Computed values

## cubic Pt₃Sn [Pm3̄m, #221], on the lattice of VPt3
PBEsol results
mean distance to the nearest neighbour: 2.735 Å
mean distance from the Sn site to its 12 nearest neighbours: 2.735 Å

## orthorhombic Si₄Ti₃V [Pmmm, #47]
PW91 results
density of states within about 0.2 eV of the Fermi level: 0.626 states/eV per atom

## monoclinic CdMgO₆Sn₂ [Cm, #8], -2% uniaxial strain along [100]
PBE results
energy relative to the unstrained cell: 1.216 meV/atom
uniaxial stress, positive in tension: -1.267 GPa

## monoclinic CoPt [C2/m, #12]
PBEsol results
density of states within about 0.2 eV of the Fermi level: 0.987 states/eV per atom
mean Fermi velocity: 3.185 10⁵ m/s
spin polarisation near the Fermi level: -64.82 %
largest spin moment on one atom: 1.954 μB
lab value: CoPt (CuAuI type, P4/mmm): ordered moment 1.6 μB (for Co, ordered)

## fluorite-type PtAl2 [Fm-3m]
LDA results
volume: 17 Å³/atom
lab value: volume 17.20 Å³/atom (diffraction)

## anatase titania, +1% uniaxial strain along [110]
PBE results
static dielectric constant: 65
lab value: unstrained TiO2 (anatase, I41/amd): static permittivity 31 (average over directions)

## monoclinic Al₃GaO₆ [Pm, #6], +0.8% biaxial strain in the (001) plane
PBEsol results
energy relative to the unstrained cell: 1.792 meV/atom
mean in-plane stress, positive in tension: 4.098 GPa

## AuInCr4Se8 [F-43m], on the lattice of AuInCr4S8
LDA results
density of states within about 0.4 eV of the Fermi level: 0.370 states/eV per atom
spin polarisation near the Fermi level: 9.06 %
largest spin moment on one atom: 2.691 μB